First-principles data

1. Li3BiZn2O6 in C2/m: r²SCAN mean atomic volume 10 Å³/atom
2. Mg3Ag7Hg2 in P4/mmm: r²SCAN formation enthalpy -0.1 eV/atom
3. Ca3Ta5O15 in P4/mbm, tetragonal: r²SCAN mean atomic volume 13 Å³/atom
4. RbTl2GeS3 in C2/m, monoclinic: r²SCAN+rVV10 mean atomic volume 29 Å³/atom
5. Cu6CrO8 in C2/m, monoclinic: r²SCAN+U formation enthalpy -1.0 eV/atom
6. (110) TiAl2Si surface in I4/mmm, tetragonal: r²SCAN surface energy per unit area 1.5 J/m2
7. BeZnSi2P4 in I-42m, tetragonal: r²SCAN magnetization M 0.0 Bohr magnetons per atom
8. HfVO4 in P2/c, monoclinic: r²SCAN rigidity modulus 103 GPa, Young modulus 271 GPa
9. Ca6ZrO8 in Fm-3m: r²SCAN B0 108 GPa
10. MgB4 in Pnma: r²SCAN theoretical density 2.53 g/cm³, ΔE vs. competing phases -5 meV per atom, cohesive energy Ec 5.45 eV/atom [experiment: density 2.495 g/cm³ (pycnometry)]
11. BaSrNiWO6 in F-43m, cubic: r²SCAN+U theoretical density 7.32 g/cm³, ΔE vs. competing phases 11 meV per atom
12. TaVGa in Cmcm, orthorhombic: r²SCAN theoretical density 11.01 g/cm³, ΔE vs. competing phases 45 meV per atom, cohesive energy Ec 5.40 eV/atom, electronic density of states at the Fermi level N(EF) 0.66 per eV per atom
13. (001) Mn3Co surface in Cmcm, orthorhombic: r²SCAN WF 4.6 eV
14. double perovskite Ba2LuNbO6: r²SCAN theoretical density 7.19 g/cm³, ΔE vs. competing phases -85 meV per atom, cohesive energy Ec 6.60 eV/atom
15. (211) La8Ge5Se surface in I-4, tetragonal: r²SCAN surface energy per unit area 0.9 J/m2
16. CdAsP in I212121, orthorhombic: r²SCAN gravimetric O2 uptake in the first step 25.7 %
17. Pd3S8 in P-1: r²SCAN B0 54 GPa
18. MgCdGe2P4 in I-4, (001) surface: r²SCAN (remark: may be polar) surface energy per unit area 0.9 J/m2
19. PuNi3-type YNi3: r²SCAN magnetization M 0.2 Bohr magnetons per atom [experiment: saturation moment per atom 0.03 μB (magnetic measurement)]
20. 1T-zirconium disulfide: diffusion Monte Carlo on cohesion (with LDA's fixed nodes, against r²SCAN) DMC correction to the cohesive energy 0.09 eV/atom
21. MgHgTe2 in R3m, rhombohedral: r²SCAN B0 39 GPa
22. LaIr2O6 in P-31m, trigonal: r²SCAN theoretical density 8.38 g/cm³, ΔE vs. competing phases 56 meV per atom, cohesive energy Ec 5.57 eV/atom
23. MgTi4N5 in Immm: PBEsol+DMFT at 600 K, paramagnetic DMFT mass renormalization 1.17, DMFT Sommerfeld coefficient Cel/T per formula unit 8.5 mJ/(mol K²), DMFT local moment μ_loc (instantaneous) 1.406 μB, long-lived local magnetic moment (DMFT) 0.08 μB, energy gap from paramagnetic DMFT 0.0 eV
24. (102) Lu4CoGe8 surface in Pmm2, orthorhombic, ISPIN = 1: r²SCAN surface energy per unit area 1.2 J/m2
25. ZrSi2 in Cmcm: r²SCAN mean atomic volume 17 Å³/atom [experiment: volume 16.79 Å³/atom (diffraction)]
26. Li3NiO3 in Pnnm: r²SCAN+U theoretical density 3.16 g/cm³, ΔE vs. competing phases 49 meV per atom
27. BaInAlTe4 in P4/nbm, tetragonal: HSE06 theoretical smallest direct gap 1.84 eV, theoretical E_gap with SO coupling 1.36 eV
28. TaMnAl in Cmcm, orthorhombic: r²SCAN mean atomic volume 15 Å³/atom
29. Cu4MnSe4 in I-42m, tetragonal: HSEsol theoretical density 6.03 g/cm³, ΔE vs. competing phases 64 meV per atom
30. (100) Hf2Zn3 surface in Cmcm, orthorhombic: r²SCAN WF 3.7 eV
31. (110) NaLiV2O6 surface in C2/c, monoclinic: r²SCAN surface energy per unit area 0.4 J/m2
32. churchite-(Y) (YPO4·2H2O): DD-r²SCANH with spin-orbit coupling theoretical energy gap 10.0 eV